Ca6Cu2Sn7 (C2/m): calculated and measured properties

Volume: lab: 26.78 Å³/atom (293 K, diffraction) | calculated: r²SCAN 26.64 Å³/atom; GGA-PBE 27.16 Å³/atom